First-principles data

At the DD-RSH-CAM+SOC level, C8H7IO2Ru (P-1) shows a theoretical lowest direct band-gap energy E_dir of 5.102 eV.
At the MS2 level, MgCu2TiS4 (I-4) shows a theoretical lowest direct band-gap energy E_dir of 1.411 eV.
Measurements on ZnSb2O6 (P42/mnm) find a band gap of 3.31 eV (single crystal, 295 K, UV-vis absorption edge). According to HLE16, monoclinic ZnSb2O6 (zinc antimonate) (C2/m, No. 12) has a theoretical lowest direct band-gap energy E_dir of 1.157 eV.
At the B1WC level, monoclinic FePSe (P2_1/c, No. 14) (+0.75% axial strain in the [001] direction) shows a theoretical lowest direct band-gap energy E_dir of 1.594 eV.
According to PBEsol, hexagonal SiP2O7 (silicon pyrophosphate) (P6_3/m, No. 176) has a theoretical lowest direct band-gap energy E_dir of 6.001 eV.
According to HSEsol, triclinic Zn3CdSn4As6Sb2 (P1, No. 1) has a theoretical lowest direct band-gap energy E_dir of 0.290 eV.
According to TASK, monoclinic Al5Ga3P4As4 (Cm, No. 8) has a theoretical lowest direct band-gap energy E_dir of 1.003 eV.
In experiments on unstrained GaS (P63/mmc), the smallest direct gap is 2.92 eV (modulated reflectance at room temperature). At the MS1 level, 2H-gallium(II) sulfide (+1.5% axial strain in the [11-20] direction) shows a theoretical lowest direct band-gap energy E_dir of 2.152 eV.
At the HSE06 level, monoclinic RbInP (C2/m, No. 12) shows a theoretical lowest direct band-gap energy E_dir of 1.469 eV.
At the HSE06 level, orthorhombic calcium zirconate (Pnma, No. 62) (pressurized to 12 GPa) shows a theoretical lowest direct band-gap energy E_dir of 5.831 eV.
At the vdW-DF level, FeSbO4 (I41md) (remark: doubtful: the gap is so narrow that the bands may be crossed or inverted) shows a theoretical lowest direct band-gap energy E_dir of 0.435 eV.
According to PBE0, orthorhombic GaAlS3 (Cmc2_1, No. 36) (-2.25% biaxial strain parallel to (010)) has a theoretical lowest direct band-gap energy E_dir of 4.620 eV.